DFT results

PBE+D3 run on cubic double perovskite Ba2ZnWO6 (remark: of the electrons alone, at long wavelengths) finished: index of refraction = 2.22, double refraction = 0.000
PBE run on orthorhombic ZnSiN2 (Pna21) finished: formation enthalpy = -0.76 eV atom⁻¹
HSE06 run on CuB2O4 (I-42d, tetragonal) finished: magnetic moment = 0.10 μB per atom
TASK run on NaCl-type BaO, on the r2SCAN structure finished: theoretical Eg^dir = 3.41 eV; vs experiment: smallest direct gap 3.98 eV (NaCl type, single crystal, 2 K, direct gap at X point)
rev-vdW-DF2 run on tetragonal BiOCl (P4/nmm, tetragonal) finished: a-axis lattice constant = 3.914 Å, c-axis length = 7.389 Å; vs experiment: a = 3.883, c = 7.347 Å (tetragonal)
PBE0 run on orthorhombic LaFeO3 (Pnma, orthorhombic), on the r2SCAN+U structure finished: theoretical Eg^dir = 4.41 eV
revPBE+D3 run on hexagonal Fe2P finished: local spin moment on Fe = 2.11 μ_B; vs experiment: ordered moment 1.7 μB (single crystal, for Fe, 77 K, polarized neutron diffraction at liquid-nitrogen temperature)
r2SCAN+U run on CoF2 (P42/mnm) finished: theoretical Eg = 3.83 eV